Computed values

Within MACE-MPA-0 (machine-learned potential), hexagonal Fe$_3$Li$_2$TeO$_8$ (space group P6$_3$mc, no. 186) (biaxially strained by +3% in the (0001) plane) is found to have a volume per atom of 12 A^3/atom.
Experiment gives SrSi2 (I41/amd) a volume of 22.63 Å³/atom (diffraction). Within r²SCAN, tetragonal strontium disilicide is found to have a volume per atom of 23 A^3/atom.
monoclinic InScO$_2$Se (space group P2/m, no. 10) (under 20 GPa pressure) was studied in LDA, where its volume per atom equals 14 A^3/atom.
hexagonal cobalt germanide Co$_3$Ge$_2$ (space group P-6m2, no. 187) (+1.5% [0001] uniaxial strain) was studied in GGA-PBEsol, where its volume per atom equals 13 A^3/atom.
Na4HgTl3 (space group P-4m2) was studied in PET-OMAD-S (machine-learned potential), where its volume per atom equals 25 A^3/atom.
orthorhombic TiSi$_2$C$_2$Sn (space group Imm2, no. 44) was studied in GGA-PBEsol, where its volume per atom equals 15 A^3/atom.
Within PBE+D3(BJ), trigonal GaIn$_3$Se$_3$S (space group P3m1, no. 156) is found to have a volume per atom of 27 A^3/atom.
monoclinic hafnium zirconium niobium nitride HfZr$_4$NbN$_6$ (space group Cm, no. 8) (biaxially strained by +1.5% in the (001) plane) was studied in PET-MAD-S 1.6 (machine-learned potential), where its volume per atom equals 12 A^3/atom.
Within r²SCAN, Pb3Hg2ZnTe6 (space group P3m1) is found to have a volume per atom of 39 A^3/atom.
Within PET-OMat-S (machine-learned potential), AlCl2 (space group Pnna) is found to have a volume per atom of 35 A^3/atom.
In the lab, LiTl (Pm-3m) shows a volume of 20.07 Å³/atom (diffraction). cubic intermetallic LiTl (space group Fd-3m, no. 227) was studied in AM05, where its volume per atom equals 22 A^3/atom.
Measurements on unstrained Bi2O2Se (I4/mmm) find a volume of 18.49 Å³/atom (diffraction). Within PBEsol+D3(BJ), Bi2O2Se (space group I4/mmm) (-1.6% uniaxial strain along [001]) is found to have a volume per atom of 18 A^3/atom.